DFT results

| crystal | symmetry | case | method | result | measured |
|---|---|---|---|---|---|
| YScSn | P4/nmm | - | SCAN | calculated energy gap 0.00 eV | - |
| wurtzite boron monophosphide | P63mc | +2.25% biaxial strain in the (11-20) plane | r2SCAN | volume per atom 12.2 A^3/atom | unstrained BP (F-43m): volume 11.68 Å³/atom (diffraction) |
| zincblende magnesium selenide | F-43m | - | r2SCAN | volume per atom 26.2 A^3/atom | - |
| antifluorite dicalcium stannide | - | +1% uniaxial strain along [001] | r2SCAN | volume per atom 36.1 A^3/atom | - |